First-principles data

Within PBEsol, In2Mg6Zn (No. 189) is found to have a density of states within about 0.4 eV of the Fermi level of 0.393 states/eV per atom.

Within LDA, Sc2SeSn (No. 166) is found to have a density of states within about 0.4 eV of the Fermi level of 0.678 states/eV per atom.

A W-on-Nb substitution in NbNiP2 (No. 194) (1 out of 8) was studied in PBEsol, where its density of states within about 0.4 eV of the Fermi level equals 0.378 states/eV per atom.

Within AM05, an As-on-Al substitution (13-fold site) in Al16Ir7Ti6 (No. 225) (1 out of 16) is found to have a density of states within about 0.4 eV of the Fermi level of 0.469 states/eV per atom.

A Sn-on-Ta substitution in MoNTa (No. 129) (1 out of 8) was studied in HSE06, where its density of states within about 0.4 eV of the Fermi level equals 0.230 states/eV per atom.

In experiments on FeGe2 (I4/mcm), the ordered moment is 1.2 μB (for Fe). CuAl2-type FeGe2 was studied in PBEsol, where its density of states within about 0.4 eV of the Fermi level equals 0.561 states/eV per atom, its spin polarisation near the Fermi level equals -31.56 % and its largest spin moment on one atom equals 1.162 μB.

Within PBEsol, CoFe6MnNi6Pt2 (No. 8) is found to have a density of states within about 0.4 eV of the Fermi level of 1.139 states/eV per atom, a spin polarisation near the Fermi level of -27.84 %, a largest spin moment on one atom of 2.966 μB and an energy of mixing from MnFe3PtNi3 and CoFe3PtNi3 in the Cm structure of -1.834 meV/atom.

Neutral interstitial O in Ir2Sc3Sn (No. 123) (calculated in a cell of 24 atoms) was studied in HSE06, where its density of states within about 0.4 eV of the Fermi level equals 0.276 states/eV per atom.

Pt5S4Se3Te3 (No. 156) was studied in r2SCAN+D3(BJ), where its density of states within about 0.4 eV of the Fermi level equals 0.241 states/eV per atom.

Within PBEsol, Hf2S (P63/mmc) is found to have a density of states within about 0.4 eV of the Fermi level of 0.467 states/eV per atom.

P substituting for C (site 1 of 4) in Ge7Si5C4 (P1) (1 in 8) was studied in r2SCAN, where its density of states within about 0.4 eV of the Fermi level equals 0.148 states/eV per atom.

Within r2SCAN, a C-on-O substitution in LaNiO2 (No. 123) (1 out of 16) (remark: doubtful) is found to have a density of states within about 0.4 eV of the Fermi level of 0.128 states/eV per atom, a spin polarisation near the Fermi level of -37.70 %, a net spin moment of the cell of 2.323 μB and a largest spin moment on one atom of 0.958 μB.

MoTe8TiW2 (No. 1) was studied in rev-vdW-DF2, where its density of states within about 0.4 eV of the Fermi level equals 0.465 states/eV per atom.

Within HSEsol, a Zn-on-Ag substitution in Ag2Al3Sr (No. 191) (1 out of 12) (remark: doubtful) is found to have a density of states within about 0.4 eV of the Fermi level of 0.210 states/eV per atom.

Within HISS, a neutral vacant N site (next to 3 Nb and 2 Ta) in ordered Ta0.5Nb0.5N (No. 150) (calculated in a cell of 36 atoms) is found to have a density of states within about 0.4 eV of the Fermi level of 0.143 states/eV per atom.

Within r2SCAN, a Zr-on-Ta substitution in TaW7 (No. 200) (1 out of 8) (remark: doubtful) is found to have a density of states within about 0.4 eV of the Fermi level of 0.490 states/eV per atom.